Compound & Symmetry & Case & Functional & Remark & Result & expt. \\
\hline
Hf2Zr3PbSb3 & Cmcm & - & r2SCAN+rVV10 & - & formation enthalpy -0.62 eV atom⁻¹ & - \\
Ca2Mn(AsO4)2·2H2O & P21/c & - & r2SCAN+U+rVV10 & - & magnetic moment 0.00 μB per atom & - \\
Hg7Ga11Ge7P25 & P1 & gap: HSE06, wavelength: 827, thickness: 500 & DFT-r2SCAN & - & computed Kane energy EP of the lowest direct interband transition 2.72 eV & - \\
Cs2MnO4 (cesium manganate) & P-1 & - & r2SCAN+U & - & computed VBM–CBM gap 0.48 eV & - \\
Ca2Co2Si & Immm & - & DFT-r2SCAN & - & K0 68 GPa & - \\
NbSn2 & P6222 & - & DFT-r2SCAN & - & magnetic moment 0.00 μB per atom & - \\
TaV2Al3Si3 & C2 & - & DFT-PBE & - & crystal density 5.69 g/cm³; signed distance to the hull of all other phases (positive above) 107 meV per atom; atomization energy per atom 5.08 eV atom⁻¹; N(EF) 0.57 per eV per atom & - \\
Ni2SnSi & Pmmn & - & DFT-r2SCAN & - & average volume per atom 14.6 Å³ per atom & - \\
KC9 & R-3m & - & r2SCAN+rVV10 & - & formation enthalpy -0.03 eV atom⁻¹ & - \\
BaCuF4 & R-3 & - & DFT-r2SCAN & - & magnetic moment 0.17 μB per atom & - \\
α-GaPO4 & P3121 & - & DFT-r2SCAN & - & computed VBM–CBM gap 5.41 eV & band gap 7.1 eV \\
vacancy-ordered double perovskite Cs2HfBr6 & Fm-3m & - & DD-r2SCANH with spin-orbit coupling & - & DD-r2SCANH minimum direct gap minus fundamental gap 0.00 eV & - \\
ErBrF2 & P42/mnm & - & DFT-r2SCAN & - & crystal density 5.46 g/cm³; signed distance to the hull of all other phases (positive above) 65 meV per atom & - \\
GdNiGe & Pnma & - & DFT-r2SCAN & - & formation enthalpy -0.76 eV atom⁻¹ & - \\
KFeF4 (potassium tetrafluoroferrate(III)) & Cmcm & - & DFT-PBE & - & crystal density 2.95 g/cm³; signed distance to the hull of all other phases (positive above) -24 meV per atom; atomization energy per atom 4.21 eV atom⁻¹ & - \\
CrV(BO3)2 & R-3 & - & DFT-r2SCAN & - & magnetic moment 0.50 μB per atom & - \\
Rb2AlTi2BO8 & P3 & - & DFT-HSE06 & - & computed VBM–CBM gap 6.00 eV & - \\
CuCr2O4 (copper chromite) & I41md & - & DFT-r2SCAN & - & magnetic moment 0.00 μB per atom & CuCr2O4 (I41/amd): net moment 0.104 μB/atom (at 2 K, by SQUID magnetometry, on a powder) \\
Cs6RbPdTe2 & P-1 & - & DFT-PBE & - & computed VBM–CBM gap 0.08 eV & - \\
MgNi2F6 & P42/mnm & - & r2SCAN+rVV10 & - & average volume per atom 10.9 Å³ per atom & - \\
CuI & P-3m1 & - & DFT-r2SCAN & - & formation enthalpy -0.20 eV atom⁻¹ & CuI (F-43m): formation enthalpy -67.8 kJ/mol (298.15 K) \\
anatase TiO2 & I41/amd & - & r2SCANh & - & magnetic moment 0.00 μB per atom & - \\
TiNi4Te & F-43m & - & DFT-r2SCAN & - & crystal density 8.71 g/cm³; signed distance to the hull of all other phases (positive above) 295 meV per atom; atomization energy per atom 4.35 eV atom⁻¹; N(EF) 0.47 per eV per atom & - \\
Mg2NiIrO6 & R3 & - & r2SCAN+U & - & crystal density 6.33 g/cm³; signed distance to the hull of all other phases (positive above) 49 meV per atom & - \\
SrCa2WO6 & Pc & - & DFT-r2SCAN & - & computed VBM–CBM gap 3.66 eV & - \\
IrTeCl & P-3m1 & - & r2SCAN+rVV10 & - & average volume per atom 23.6 Å³ per atom & - \\
GaCr4S8 & F-43m & - & DFT-r2SCAN & - & average volume per atom 18.5 Å³ per atom & - \\
BiHfO3F & Pc & - & DFT-HSE06 & - & computed VBM–CBM gap 4.14 eV & - \\
NaLiBe2N2 & P21 & - & r2SCAN+rVV10 & - & average volume per atom 9.7 Å³ per atom & - \\
SmCrTeO6 & P-31c & - & DFT-HSE06 & 4f moments left out & site magnetic moment (max.) 2.45 Bohr magnetons; magnetization 0.00 T; ferromagnetic stabilization energy relative to the lowest competing magnetic order -4 meV per magnetic atom & - \\
KCuTi2S4 & R-3m & nonmagnetic calculation & DFT-r2SCAN & - & crystal density 3.82 g/cm³; atomization energy per atom 4.54 eV atom⁻¹; N(EF) 0.702 per eV per atom & - \\
hexagonal tungsten carbide & - & - & r2SCAN+rVV10 & - & crystal density 15.69 g/cm³; signed distance to the hull of all other phases (positive above) -190 meV per atom; atomization energy per atom 8.26 eV atom⁻¹; N(EF) 0.14 per eV per atom & density 15.6 g/cm³ (298 K), cohesive energy 8.31 eV per atom (hexagonal, atomization energy from thermochemical data at 298 K) \\